cadmium sulphide (P6$_3$mc, no. 186), on the lattice of CdSe by PET-MAD-S 1.6 (machine-learned potential) → elastic stiffness coefficient c$_{44}$ 17.25 GPa, Poisson's ratio (Voigt–Reuss–Hill average) 0.239, v$_L$ (polycrystal) 3.704 km s⁻¹, polycrystalline transverse sound velocity 2.170 km s⁻¹, θ$_D$ from elastic constants 233.6 K; vs experimental value: unstrained CdS (P63mc): Poisson's ratio = 0.38, Debye temperature = 219 K; unstrained CdS (hexagonal, P63mc): C44 = 14.87 GPa (single crystal, 298 K); unstrained CdS (hexagonal, point group 6mm, P63mc): longitudinal speed of sound = 4500 m/s (single crystal, extensional mode), transverse speed of sound = 1800 m/s (single crystal, shear mode)
ordered Zn$_{0.5}$Cd$_{0.5}$Sn$_2$O$_3$ (Cm, no. 8), +1.5% biaxial strain in the (010) plane by DFT-PBE → calculated smallest valence-to-conduction band gap at the same k-point 1.422 eV
NbMoO$_4$, free-standing 2D crystal, +1.2% biaxial strain in its plane by DFT (LDA) → vacuum work function 7.65 eV
TaWS$_4$ (P$\bar{6}$m2, no. 187), +1.5% biaxial strain in the (0001) plane by r²SCAN+D3(BJ) → cell length a 3.294 Å, c 12.24 Å, density 7.118 g/cc, average nearest-neighbor distance 2.447 Å, minimum distance from S to its nearest neighbors 2.433 Å, distance from S to its farthest first-shell neighbor 2.460 Å
ordered W$_{0.5}$Mo$_{0.5}$S$_2$ (P$\bar{6}$m2, no. 187), +5.4% shear strain between [1-100] and [0001] by DFT-r2SCAN → calculated smallest valence-to-conduction band gap at the same k-point 1.707 eV; vs experimental value: unstrained W0.5Mo0.5S2 (alloy, P63/mmc): smallest direct gap = 1.92 eV (80 K, reflectance)
ordered InTe$_{0.5}$Se$_{0.25}$S$_{0.25}$ (P3m1, no. 156) by PBE+D3(BJ) (remark: without LO-TO splitting) → highest Γ-point phonon frequency 228 cm-1
ordered Hf$_{0.5}$Zr$_{0.25}$Ti$_{0.25}$O$_2$ (I$\bar{4}$2m, no. 121), -1% uniaxial strain along [110] by DFT-PBEsol → hole effective mass (harmonic mean over directions) 1.558 m_e, total energy per atom referenced to zero strain -0.191 meV per atom, tension-positive uniaxial stress 0.438 GPa
NbSnO$_4$ (Cmmm, no. 65) by SevenNet-0 (machine-learned potential) → B$_0$ 182 GPa
Na$_2$KS$_3$ (Amm2, no. 38), +0.75% uniaxial strain along [100] by PET-OMAD-S (machine-learned potential) → volume per atom 24.8 Å³/atom
CdMnO$_2$ (C2/m, no. 12), +1.6% uniaxial strain along [100] by PBE+U → volume per atom 12.4 Å³/atom
zinc blende Sn$_{0.5}$Ge$_{0.5}$ by PET-OMat-S (machine-learned potential) → polycrystalline transverse sound velocity 2.258 km s⁻¹, θ$_D$ from elastic constants 240.0 K
FeB-type titanium monosilicide (Pnma, no. 62), at 6 GPa by PW91 → density of states N(E) averaged over approximately E$_F$ ± 0.2 eV 0.297 states/eV per atom